Crystal; Space group; Case; experiment; Theory; Remark; Result
(110) L21 MgNi2Sb surface; -; 8.6 Å film; -; DFT-LDA; doubtful: it includes the strain energy of another functional's geometry; surface formation energy 0.96 J/m2
chalcopyrite cadmium tin arsenide; I-42d, No. 122; S_{As} center, 1 in 20; -; DFT (PBEsol); doubtful; substitution energy -0.40 eV
arsenopyrite-type iridium pernitride; -; C_{N} center (site 2 of 2), 1 in 24; -; r2SCAN meta-GGA; -; substitution energy 0.88 eV
(010) Br2 Cl4 Rb2 Zr1 surface; C2/m, No. 12; 3.6 Å film; bulk Br2 Cl4 Rb2 Zr1 (alloy, Fm-3m): optical gap 3.78 eV (optical band gap); HSE06 hybrid DFT; -; theoretical E_g 4.60 eV